Ag2PdAl3 in P3m1 / AM05 (remark: doubtful) / average DOS within approximately ±0.2 eV of the Fermi level 0.295 states/eV per atom
D022 VPd3 / LDA+SOC / net spin moment 0.0 μB/atom
GaAlBAs3 in Cm / PET-OMAD-S (machine-learned potential) / elastic Debye temperature θ_D 394.6 K
Hf2S2SeTe in Cm, under 1 GPa / LDA / average DOS within approximately ±0.2 eV of the Fermi level 0.096 states/eV per atom
Zr3Ga4 in Immm, -1% biaxial strain parallel to (001) / r2SCAN / first-shell Zr bond distance (max.) 3.235 Å / out-of-plane strain normal to (001) 0.477 %
Sr2Cu2O5 in Pbam, uniaxially strained by -2.4% along [100] / r2SCAN / average DOS within approximately ±0.4 eV of the Fermi level 0.477 states/eV per atom / strain energy E_s 3.354 meV per atom / σ (uniaxial, tension positive) -3.639 GPa
Ta2Nb2Cr6CoNi in P2/m / HSEsol / calculated E_g 0.0 eV
Ge7C in Pmm2, +3% equibiaxial strain in (010), other strain components zero / r2SCAN / average nearest-neighbor distance ⟨d_NN⟩ 2.267 Å / shortest Ge nearest-neighbour distance 2.044 Å / first-shell Ge bond distance (max.) 2.548 Å
Ba2IrInO6 in C2/m / MACE-MPA-0 (machine-learned potential) (remark: without LO-TO splitting) / highest-frequency Γ mode without LO–TO splitting 676 cm^-1
γ-GaSe in R3m, under 4.5 GPa / HSE06+D3 / relative change in volume ΔV/V_0 -10.88 %
Mn3Si in Fm-3m / PBEsol (remark: doubtful) / average DOS within approximately ±0.2 eV of the Fermi level 0.986 states/eV per atom / mean magnitude of the group velocity on the Fermi surface 1.806 10⁵ m/s / DOS spin polarization near E_F 73.30 % / largest atomic spin magnetic moment 2.238 μB; vs experiment: ordered moment 0.19 μB (single crystal, for Mn, single-crystal neutron diffraction)
CH7P7S4 in Pc / r2SCAN+D3(BJ) / D_calc 1.789 g/cm3 / average nearest-neighbor distance ⟨d_NN⟩ 1.632 Å / a-axis length 4.124 Å / lattice parameter b 8.822 Å / c-axis length 18.98 Å / interaxial angle β in the conventional cell 101.9 °